Simulation summary

[MACE-MPA-0 (machine-learned potential)] Nb3SnO6 [P6322]: cell volume per atom = 14.6 Å³ per atom
[DFT-r2SCAN] LuBiO2 [R-3m], -0.75% uniaxial strain along [0001]: theoretical VBM–CBM gap = 0.00 eV
[DFT-PBEsol] CaIn2As [P4/mmm]: DOS within ~0.2 eV of EF = 0.398 states/eV per atom, Fermi-surface average of vF = 7.751 10⁵ m/s, polycrystalline shear modulus in the Voigt-Reuss-Hill approximation = 14.45 GPa, polycrystalline Young's modulus (Hill) = 39.28 GPa, single-crystal elastic constant C11 = 74.51 GPa, single-crystal elastic constant C12 = 49.80 GPa
[r2SCAN+rVV10] rhombohedral Ge6SnSe8 [R-3], [1-100]–[0001] shear strain: +1.2%: electron band mass = 0.68 m0
[M06-SX] L10 NiFe: DOS within ~0.2 eV of EF = 0.321 states/eV per atom, spin polarisation of the electronic states near the Fermi level = -44.08 %, highest spin magnetic moment among all atomic sites = 3.146 Bohr magnetons [expt.: NiFe (alloy, Fm-3m): ordered moment = 2.6 μB (for Fe, neutron diffuse scattering)]
[DD-r2SCANH] orthorhombic AgH2OCl [Pmma], +2% (001) biaxial strain, out-of-plane dimension fixed: theoretical lowest direct band-gap energy E_dir = 4.322 eV, median optical transition energy E_med = 11.90 eV
[DD-r2SCANH] hexagonal SnAs2O7 [P6_3/m]: theoretical lowest direct band-gap energy E_dir = 6.560 eV
[DFT-PBEsol] KSiN5O2 [P21/c]: lowest zone-centre optic mode frequency (negative when imaginary) = 18.98 1/cm
[DFT-HSE06] monoclinic Ag2PdAu9 [C2/m] (remark: doubtful: it includes the strain energy of another functional's geometry): formation energy = -0.06 eV/atom
[DFT-PBEsol] TiMoPtSi3 [Amm2], -1.2% uniaxial strain along [001]: DOS within ~0.2 eV of EF = 0.556 states/eV per atom, energy difference ΔE with respect to the unstrained lattice = 0.660 meV atom⁻¹, uniaxial stress σ (positive in tension) = -1.439 GPa
[DFT-HSE06] monoclinic CsRbAg6Te4 [C2/m]: length of lattice vector a = 18.04 Å, unit cell dimension b = 6.155 Å, lattice parameter c = 10.66 Å, mass per unit volume = 4.781 g/cm3, mean nearest-neighbour distance = 2.873 Å, lattice parameter β (conventional cell) = 126.1 degrees
[DFT-r2SCAN] monoclinic Ti5Cr3C2N2 [C2] (remark: doubtful): mass per unit volume = 5.062 g/cm3, mean nearest-neighbour distance = 2.010 Å, length of lattice vector a = 5.810 Å, unit cell dimension b = 8.680 Å, lattice parameter c = 5.822 Å, lattice parameter β (conventional cell) = 91.44 degrees